Calculated properties

Crystal  Symmetry  System  measured  Functional  Result
LiPtSc6I12 (10-11)  R-3, rhombohedral  -  -  r2SCAN+rVV10  E_surf 0.24 J m⁻²
ScNiAs  Pnma, orthorhombic  -  -  r²SCAN  enthalpy of formation -1.09 eV per atom
Tl2HfO3  P-3, trigonal  -  -  r2SCAN+rVV10  crystallographic density D_x 9.49 g cm⁻³; decomposition energy ΔE_d (compound minus competing phases) 31 meV per atom; cohesive energy 5.56 eV per atom
Ca10AgO2(PO4)6 (0001)  P-3, trigonal  on: anion  -  r²SCAN  adsorption energy of atomic hydrogen on a surface anion -1.90 eV
BeSiP2  Pna21, orthorhombic  -  -  HSE06 with spin-orbit coupling  offset of the lowest direct bandgap above the fundamental bandgap (HSE06 hybrid functional with spin–orbit interaction) 0.20 eV; SOC-induced band gap narrowing (HSE06) 0.02 eV
SiSeS  P21/c  -  -  optB86b-vdW  magnetic moment 0.00 μ_B/atom
ZnBe3Te4  P-43m, cubic  H at an interstitial site (H_i)  -  the study of a defect in DD-RSH-CAM (with r2SCAN's lattice and size correction)  donor level below the CBM (DD-RSH-CAM) 2.04 eV; acceptor charge transition level (CTL) of the defect above E_V in DD-RSH-CAM 0.96 eV; min(E_T − E_V, E_C − E_T) for the deepest defect level in DD-RSH-CAM 0.96 eV; DD-RSH-CAM defect formation energy of the +1 hydrogen interstitial at the valence band edge (relative to gaseous H2) 1.28 eV
FeScSi2O7  C2, monoclinic  -  -  r2SCAN+U  magnetic moment 0.00 μ_B/atom
KTe4  P21/c, monoclinic  -  -  r2SCAN+rVV10  crystallographic density D_x 4.79 g cm⁻³; cohesive energy 2.56 eV per atom
Ti4GaC2  Pmma, orthorhombic  -  -  r²SCAN  enthalpy of formation -0.58 eV per atom
Ag2CdGeTe4  I-42m  -  -  r2SCAN+rVV10  mean surface energy of the equilibrium morphology 0.40 J m⁻²; flatness of the Wulff construction 1.2; crystal elongation from the Wulff construction 1; particle sphericity from the Wulff construction 0.95; energy of formation for a particle 5 nanometres in size -0.066 eV per atom
NaTa3N4  P-3m1  -  -  r²SCAN  volume per atom 11.2 Å3/atom
rhombohedral GeSe  -  -  GeSe (Pnma): band gap 1.0 eV (single crystal, optical absorption)  r2SCAN+rVV10  theoretical band gap 0.48 eV
Mg5Re2N8  Pm  -  -  r²SCAN  elastic shear modulus 48 GPa; modulus of elasticity in tension 123 GPa
HgZn2Be2Te5  I-4m2, tetragonal  -  -  HSE06  theoretical band gap 1.98 eV
Rh2TiSn  Fm-3m  -  -  r²SCAN  volume per atom 15.7 Å3/atom
TaW3C3  Pm-3m, cubic  -  -  r²SCAN  elastic shear modulus 226 GPa; modulus of elasticity in tension 561 GPa
LiAgZnSiO4  Pc, monoclinic  -  -  HSE06  magnetic moment 0.00 μ_B/atom
Zr8Ge8Sb2AsTe5  Cmm2, orthorhombic  -  -  GGA-PBEsol  bulk modulus B_0 104 GPa
Sr2La2CuO2N2  I4/mmm, tetragonal  -  -  r²SCAN  theoretical band gap 0.00 eV
Sr6Mn2TiGe3O18  P-3m1, trigonal  -  -  r²SCAN  theoretical band gap 1.82 eV
Tl2ThTe3  C2/m  (10-1) surface  -  r2SCAN+rVV10  E_surf 0.40 J m⁻²
Na3AsTe3  P213, cubic  -  -  r2SCAN+rVV10  volume per atom 30.0 Å3/atom
Co3PdTe4  P-42m  (001) surface, slab: large  -  RPBE  E_ad of H using RPBE 0.42 eV; energy of adsorption of OOH (GGA-RPBE) 4.36 eV; difference in adsorption energy (H minus OOH) calculated with the RPBE functional -3.94 eV